crystal & symmetry & system & lab value & method & remark & result \\
\hline
monoclinic In3GaAl2As6 & Cm & substitutional Pb impurity at the In site (Pb_In) (site 2 of 3), 1 in 9 & - & r2SCAN meta-GGA & - & unit-cell parameter a 13.91 Å; unit-cell edge length b 4.166 Å; c-axis lattice parameter 11.85 Å; average distance from the impurity site to the 4 nearest atoms 2.775 Å; change in average atomic volume 1.317 % \\
cubic Fr2TlAlF6 & Fm-3m & - & - & r2SCAN meta-GGA & - & unit-cell parameter a 9.134 Å \\
rhombohedral Ca2LaTaO6 & R-3 & substitutional Zr impurity at the Ta site (Zr_Ta), 1 in 7 & - & r2SCAN meta-GGA & - & unit-cell parameter a 5.935 Å; c-axis lattice parameter 14.32 Å; average distance from the impurity site to the 6 nearest atoms 2.101 Å; change in average atomic volume 0.781 % \\
hexagonal CoPt5 & P-62m & substitutional Au impurity at the Pt site (Au_Pt) (next to 2 Co and 10 Pt), 1 in 30 & - & r2SCAN meta-GGA & - & unit-cell parameter a 4.772 Å; c-axis lattice parameter 4.550 Å; average distance from the impurity site to the 12 nearest atoms 2.790 Å; change in average atomic volume 0.546 % \\
rock-salt scandium monoselenide & Fm-3m & substitutional In impurity at the Sc site (In_Sc), 1 in 16 & - & DFT (PBEsol) & - & unit-cell parameter a 5.439 Å; average distance from the impurity site to the 6 nearest atoms 2.782 Å; change in average atomic volume 2.395 % \\
tetragonal Co3Pt5 & P4/mmm & - & - & r2SCAN meta-GGA & - & unit-cell parameter a 2.706 Å; c-axis lattice parameter 15.14 Å \\
TbRh3B2 & P6/mmm & C substituting for B, 1 in 12 & - & DFT (PBEsol) & - & unit-cell parameter a 5.347 Å; c-axis lattice parameter 3.102 Å; average distance from the impurity site to the 6 nearest atoms 2.132 Å; change in average atomic volume -0.251 % \\
orthorhombic Si4C3Ge & Pmn21 & - & - & r2SCAN meta-GGA & - & unit-cell parameter a 3.218 Å; unit-cell edge length b 5.764 Å; c-axis lattice parameter 10.80 Å \\
tetragonal UFeC2 & P4/nmm & substitutional Lu impurity at the U site (Lu_U), 1 in 8 & - & r2SCAN meta-GGA & - & unit-cell parameter a 3.498 Å; c-axis lattice parameter 7.085 Å; average distance from the impurity site to the 13 nearest atoms 2.695 Å; change in average atomic volume -0.278 % \\
monoclinic Ga3Al2P4Sb & Cm & - & - & DFT (PBEsol) & doubtful: the cells may differ in a second way, such as a distortion that only some of them made, so their differences needn't come from the stated change & unit-cell parameter a 6.812 Å; unit-cell edge length b 3.972 Å \\
cubic Ir7Cu & Fm-3m & substitutional Au impurity at the Cu site (Au_Cu), 1 in 4 & - & r2SCAN meta-GGA & - & unit-cell parameter a 7.674 Å; average distance from the impurity site to the 12 nearest atoms 2.760 Å; change in average atomic volume 1.023 % \\
orthorhombic UOs2Si2 & Fmmm & - & - & DFT (PBEsol) & - & unit-cell parameter a 5.809 Å; unit-cell edge length b 5.822 Å; c-axis lattice parameter 9.527 Å \\
monoclinic TiNb2Ru6Al3 & C2/m & - & - & r2SCAN meta-GGA & - & unit-cell parameter a 7.493 Å; unit-cell edge length b 12.98 Å; c-axis lattice parameter 4.328 Å \\
Sc3In2AlN6 & P2/m & Pb substituting for In, 1 in 4 & - & r2SCAN meta-GGA & - & unit-cell parameter a 5.562 Å; unit-cell edge length b 3.182 Å; c-axis lattice parameter 7.845 Å; average distance from the impurity site to the 6 nearest atoms 2.386 Å; change in average atomic volume 2.331 % \\
beta-magnesium molybdate & - & - & - & r2SCAN meta-GGA & - & unit-cell parameter a 10.29 Å; unit-cell edge length b 9.277 Å; c-axis lattice parameter 7.041 Å \\
Ti2ZrMoSe8 & - & 2D form & - & r2SCAN meta-GGA & - & unit-cell parameter a 6.228 Å; unit-cell edge length b 7.200 Å; vertical height h between the lowest and highest atoms 3.151 Å \\
tetragonal Nb3Si2 & P4/mbm & substitutional Rh impurity at the Si site (Rh_Si), 1 in 12 & - & r2SCAN meta-GGA & - & unit-cell parameter a 6.747 Å; c-axis lattice parameter 3.509 Å; average distance from the impurity site to the 9 nearest atoms 2.671 Å; change in average atomic volume 0.550 % \\
tetragonal Rb2VF2Br4 & I4/mmm & - & - & r2SCAN meta-GGA & - & unit-cell parameter a 7.554 Å; c-axis lattice parameter 9.325 Å; crystallographic density Dx 3.616 g/cc; average nearest-neighbor distance ⟨dNN⟩ 2.503 Å; closest atom–atom distance 1.773 Å \\
orthorhombic Sr2Au2Sb & Immm & - & - & r2SCAN meta-GGA & - & unit-cell parameter a 4.650 Å; unit-cell edge length b 6.728 Å; c-axis lattice parameter 8.818 Å \\
trigonal Ga3Al5N7P & P3m1 & - & - & r2SCAN meta-GGA & - & unit-cell parameter a 3.209 Å; c-axis lattice parameter 21.06 Å \\
pyroxene-type BiGaO3 & - & - & a = 5.416, b = 5.133, c = 9.937 Å (time-of-flight neutron powder diffraction, on the paper's own axes) & HSE06 hybrid DFT & - & unit-cell parameter a 5.440 Å; unit-cell edge length b 5.124 Å; c-axis lattice parameter 10.06 Å; crystallographic density Dx 7.739 g/cc; average nearest-neighbor distance ⟨dNN⟩ 1.916 Å; closest atom–atom distance 1.853 Å \\
Zr3TiN4 & Cmmm & - & - & r2SCAN meta-GGA & - & unit-cell parameter a 6.370 Å; unit-cell edge length b 9.013 Å; c-axis lattice parameter 3.194 Å \\
Heusler MnCo2Si & Fm-3m & substitutional W impurity at the Mn site (W_Mn), 1 in 8 & - & r2SCAN meta-GGA & - & unit-cell parameter a 5.622 Å; average distance from the impurity site to the 8 nearest atoms 2.429 Å; change in average atomic volume 2.038 % \\
monoclinic NaAgV2O4F4 & P2/c & substitutional Mo impurity at the vanadium site (Mo_V), 1 in 8 & - & HSE06 hybrid DFT & - & unit-cell parameter a 10.44 Å; unit-cell edge length b 5.991 Å; c-axis lattice parameter 4.995 Å; average distance from the impurity site to the 5 nearest atoms 1.847 Å; change in average atomic volume 1.423 % \\
tetragonal Ca3Cu2 & P4/mbm & - & - & r2SCAN meta-GGA & - & unit-cell parameter a 7.743 Å; c-axis lattice parameter 4.363 Å \\
monoclinic In3AlAs4 & Pm & substitutional Zn impurity at the Al site (Zn_Al) (site 1 of 2), 1 in 4 & - & r2SCAN meta-GGA & - & unit-cell parameter a 8.523 Å; unit-cell edge length b 4.243 Å; c-axis lattice parameter 11.91 Å; average distance from the impurity site to the 4 nearest atoms 2.488 Å; change in average atomic volume -0.214 % \\
Y3HfNi8 & R3m & - & - & r2SCAN meta-GGA & - & unit-cell parameter a 4.986 Å; c-axis lattice parameter 24.46 Å \\
BaFeO6I & P312 & - & - & r2SCAN meta-GGA & not the ground state & unit-cell parameter a 5.238 Å; c-axis lattice parameter 5.751 Å; crystallographic density Dx 5.057 g/cc; average nearest-neighbor distance ⟨dNN⟩ 1.993 Å; closest atom–atom distance 1.888 Å \\
orthorhombic GaAlNP & Pmn21 & - & - & r2SCAN meta-GGA & - & unit-cell parameter a 3.487 Å; unit-cell edge length b 6.148 Å; c-axis lattice parameter 5.686 Å \\
Hf2Pt3S7Se3 & - & 2D form & - & DFT (PBEsol) & - & unit-cell parameter a 3.597 Å; unit-cell edge length b 15.20 Å; vertical height h between the lowest and highest atoms 3.299 Å \\
trigonal Mg2CdHgSe4 & P3m1 & - & - & HSE06 hybrid DFT & - & unit-cell parameter a 4.298 Å; c-axis lattice parameter 13.91 Å; crystallographic density Dx 5.055 g/cc; average nearest-neighbor distance ⟨dNN⟩ 2.612 Å; closest atom–atom distance 2.583 Å \\
TiRh2Ni & P4/mmm & Al substituting for Ni, 1 in 8 & - & r2SCAN meta-GGA & - & unit-cell parameter a 3.864 Å; c-axis lattice parameter 3.551 Å; average distance from the impurity site to the 12 nearest atoms 2.692 Å; change in average atomic volume 0.883 % \\